WMoS4 in Cm, sheet, 2 layers; HSE06@PBE (remark: doubtful); VBM depth below vacuum: 5.56 eV
PdSeS(100) slab in Pca21, film 5.8 angstroms in thickness; r2SCAN; VBM depth below vacuum: 5.52 eV
PbCa2O4(010) slab in Pbam, film 19.8 angstroms in thickness; HSE06@PBE; VBM depth below vacuum: 6.15 eV
rutile SnO2(001) slab in P42/mnm, film 4.8 angstroms in thickness; vdW-DF-cx; VBM depth below vacuum: 6.18 eV; vs experiment: SnO2 (P42/mnm): ionisation energy = 8.6 eV
TiO2 in Pnma, (001) surface, 9.0 Å film; r2SCAN; VBM depth below vacuum: 6.92 eV; vs experiment: TiO2 (P42/mnm): ionisation energy = 7.57 eV (single crystal, (001) face, UPS work function plus XPS valence-band edge)
thortveitite (Sc2Si2O7) in C2/m, (110) slab, film 5.1 angstroms in thickness; PBEsol; VBM depth below vacuum: 7.01 eV
Ge3Si(010) slab in Imm2, H-passivated thin film, t = 19.6 Å; r2SCAN; VBM depth below vacuum: 4.30 eV
HfPtS4 in P2/m, sheet, 1 layer; LDA; VBM depth below vacuum: 6.19 eV
AlIn2ScN4, (010) thin film, roughly 8 angstroms thick, using the ordered phase's crystallographic axes, outermost nitrogen atoms replaced by arsenic; PBEsol; VBM depth below vacuum: 5.53 eV
Sn2MgGeO4 in Pm, free-standing 2D crystal, 2-layer-thick film; r2SCAN+rVV10 (remark: doubtful); VBM depth below vacuum: 4.27 eV
SnSi2Ge3(11-20) slab in P3m1, H-passivated thin film, t = 4.0 Å; WC; VBM depth below vacuum: 4.85 eV
PbMgSSe(11-20) slab in R3m, film 8.1 angstroms in thickness; PBE; VBM depth below vacuum: 5.17 eV
Na3Cl2Br(11-20) slab in P-6m2, film 8.0 angstroms in thickness; LAK; VBM depth below vacuum: 6.99 eV
ZnCdS2(11-20) slab in R3m, film 8.0 angstroms in thickness; PBE+D3(BJ); VBM depth below vacuum: 6.14 eV
Al2O3(11-20) slab in R-3, film 7.2 angstroms in thickness; PBEsol; VBM depth below vacuum: 7.29 eV
ramsdellite MnO2 in Pnma, (001) surface, 9.3 Å film; PW91 (remark: not the ground state); VBM depth below vacuum: 6.41 eV